With PBEsol, we obtain for AlInPAs in R3m (at 2 GPa) a cell volume per atom of 23.4 Å³/atom.

Calculations on Si in C2/m (+4.5% biaxial strain in the (001) plane, other dimensions held) with PET-OMAD-S (machine-learned potential) yield a strain energy of 43.99 meV/atom and a mean in-plane normal stress in the tension-positive convention of 6.894 GPa.

Calculations on ZnCdBeS₃ in Cm with HSE06 yield a highest Γ-point phonon frequency of the simulation cell of 606.0 cm^-1.

Calculations on ZnAu₂Cu in P4mm with r²SCAN-L yield a theoretical VBM–CBM gap of 0.00 eV.

With PBEsol, we obtain for LiSb3O4Cl2 in Amm2 (+2% biaxial strain in the (100) plane) (remark: without LO-TO splitting) a highest optical phonon frequency at Γ of 556 cm^-1.

With r2SCAN, we obtain for NaAgF6 in R-3 (+2% uniaxial strain along [1-100], other dimensions held) a theoretical minimum vertical band gap of 2.082 eV.

Calculations on Al₃CuTi₂ in P3m1 with PET-OMat-S (machine-learned potential) yield a heat of formation of -0.12 eV atom⁻¹.

With SOGGA, we obtain for Zn₂NaKP₂ in P3̄m1 a C13 of 14.06 GPa, a C33 of 43.91 GPa, a C44 of 19.49 GPa, a Poisson's ratio ν_H in the Hill approximation of 0.215, a polycrystalline longitudinal sound velocity of 5.080 km s⁻¹ and an isotropic aggregate V_S of 3.060 km s⁻¹.

With HSE06, we obtain for W2GeSi3 in C2 a theoretical VBM–CBM gap of 0.00 eV.

With PBEsol+D3(BJ), we obtain for anti-ReO3 Cu₃N (+1.5% biaxial strain in the (001) plane) a cell volume per atom of 13.4 Å³/atom. As measured, unstrained Cu3N (Pm-3m) has a volume of 13.87 Å³/atom (diffraction).

With r2SCAN, we obtain for RhKCs₂F₆ in Fm3̄m a lowest Γ-point phonon frequency excluding acoustic modes (imaginary reported as negative) of 63.80 cm^-1, a relative permittivity ε_r (electronic contribution, averaged over directions) of 2.418, a directionally averaged long-wavelength refractive index of 1.555 and a refractive index difference n_e − n_o of 0.000.

With r2SCAN, we obtain for SnInPd₆ in Fm3̄m an electron-phonon coupling constant λ of 0.326 and an average distance an electron travels between collisions at 300 K of 7.930 nm.